First-principles data

Within DFT (r2SCAN), Ir4Ni2AlIn5 [No. 139] is found to have a calculated bandgap of 0.00 eV.

Within hybrid DFT (HSE06), CV2 [No. 164] (ε = +3% along [0001], all other strain components zero) (remark: without LO-TO splitting) is found to have a top zone-centre optical mode of 688 cm^-1.

Within CHGNet 0.3.0+D3(BJ) (machine-learned potential), HfVI6 [C2/m] (-0.75% biaxial strain in the (0001) plane) is found to have a volume per atom of 33.6 Å³ per atom.

Within PBEsol+DMFT, TaPd2P2 [No. 164] is found to have a calculated bandgap of 0.00 eV.

Within SCAN+rVV10, Ba2ZnIn [No. 225] is found to have a formation energy from the elements of -0.38 eV/atom.

Within hybrid DFT (HSE06), Cu2Ni2AgAuIn4 [No. 8] is found to have a formation energy from the elements of -0.14 eV/atom.

Within hybrid DFT (HSE06), Pb2Ge2STe3 [No. 160] (biaxially strained by +1.2% in the (0001) plane) is found to have a calculated bandgap of 1.15 eV.

CaAl2B2O7 [No. 155] (under 8 GPa pressure) was studied in TASK, where its calculated smallest direct gap equals 7.821 eV.

Cd2MgBeS2Se2 [No. 6] was studied in DFT-PBEsol, where its volume per atom equals 22.8 Å³ per atom.

LuTaN2 [No. 194] was studied in DFT (r2SCAN), where its density of states N(E) averaged over approximately EF ± 0.2 eV equals 0.012 states/eV per atom.

Within DFT (LDA), ScSn2NbO6 [No. 38] is found to have an orientationally averaged effective hole mass (harmonic average) of 0.526 m₀.

Within SevenNet-0+D3(BJ) (machine-learned potential), TlRbHgTe [No. 216] (remark: without LO-TO splitting) is found to have a top zone-centre optical mode of 84 cm^-1.

MgIn2GeN4 [No. 121] was studied in hybrid DFT (HSE06), where its formation energy from the elements equals -0.24 eV/atom.

Within PBEsol+DMFT, CoPtF6 [No. 148] (biaxially strained by -1.6% in the (10-10) plane) is found to have a largest persistent d-electron local moment in the paramagnet of 2.915 μ_B and a largest instantaneous d-shell magnetic moment of 2.932 μ_B.

Within vdW-DF-cx, NaCaInF6 [No. 143] is found to have a formation energy from the elements of -3.35 eV/atom.

BaCuZn2 [No. 160] was studied in DFT (r2SCAN), where its lattice parameter a equals 4.337 Å, its cell parameter along the c axis equals 17.29 Å, its density equals 5.865 g/cm^3 and its average distance from each atom to its closest neighbor equals 2.697 Å.

Within DFT-PBEsol, CoB (cobalt monoboride) [No. 194] (cell parameters taken from PtB) is found to have a lowest zone-centre optic mode frequency (negative when imaginary) of 95.12 cm^-1.

Within DFT-PBEsol, Ga4N3As [No. 156] (uniaxial strain ∥ [1-100]: -1.5%) is found to have a density of states N(E) averaged over approximately EF ± 0.2 eV of 0.160 states/eV per atom, an E_strain of 1.172 meV per atom and a σ (uniaxial, tension positive) of -2.152 GPa.

Hg2Zn3S2Te3 [No. 44] was studied in hybrid DFT (HSE06), where its volume per atom equals 27.5 Å³ per atom.

InAl4P4Sb [No. 160] (uniaxial strain ∥ [11-20]: -1.5%) was studied in DFT-PBEsol (remark: without LO-TO splitting), where its top zone-centre optical mode equals 446 cm^-1.

Within DFT-PBEsol, Hf2NbAl [No. 123] (remark: without LO-TO splitting) is found to have a top zone-centre optical mode of 298 cm^-1.

Within r2SCAN+SOC, AlB2-type BaGa2 [P6/mmm] is found to have a volume per atom of 28.9 Å³ per atom.

half-Heusler HfIrAs was studied in DFT (r2SCAN), where its calculated bandgap equals 0.00 eV.

Within DFT-PBEsol, K2MgH3F [No. 71] (under 1.5 GPa pressure) (remark: without LO-TO splitting) is found to have a top zone-centre optical mode of 1316 cm^-1.

Within M06-SX, wurtzite GaP [P63mc] (-0.75% biaxial strain in the (10-10) plane) is found to have a calculated bandgap of 2.15 eV. Experimentally, GaP (P63mc) has a band gap of 2.19 eV (nanostructure, film, 10 K, photoluminescence excitation).

Within DFT (r2SCAN), MgZrSiO5 [No. 9] is found to have an average electron effective mass of 0.89 m₀.

BaSrCdB2O6 [No. 8] was studied in DFT (r2SCAN) (remark: without LO-TO splitting), where its top zone-centre optical mode equals 1250 cm^-1.

IrRu3 [P63/mmc] was studied in DFT (r2SCAN), where its elastic stiffness coefficient c33 equals 720.6 GPa, its elastic stiffness coefficient c44 equals 178.0 GPa, its maximum zone-centre vibrational frequency of the computational cell equals 249.7 cm^-1, its ΔE_mix vs. P63/mmc Ru and P63/mmc Ir equals -81.15 meV per atom, its Hill-averaged Poisson ratio equals 0.255 and its polycrystalline longitudinal elastic wave velocity vl equals 6.470 km/s.

Within hybrid DFT (HSE06), ZrV3CN3 [No. 38] (remark: doubtful: it includes the strain energy of another functional's geometry) is found to have a formation energy from the elements of -1.04 eV/atom.

LuTa2Ru3 [P4/mmm] was studied in PET-OMAD-S (machine-learned potential) (remark: without LO-TO splitting), where its top zone-centre optical mode equals 205 cm^-1.

Within r2SCANh, CdZn3O4 [No. 115] (uniaxial strain ∥ [001]: -1%) is found to have a calculated smallest direct gap of 1.510 eV. In the lab, CdZn3O4 (alloy, P63mc) shows a band gap of 2.46 eV (film, near-band-edge luminescence).

Within DFT (r2SCAN), RbKNb2O6 [No. 160] is found to have a lowest zone-centre optic mode frequency (negative when imaginary) of 154.4 cm^-1, an average electronic part of the relative permittivity of 4.780, a directionally averaged long-wavelength refractive index of 2.186 and a birefringence (ne − no) of -0.117.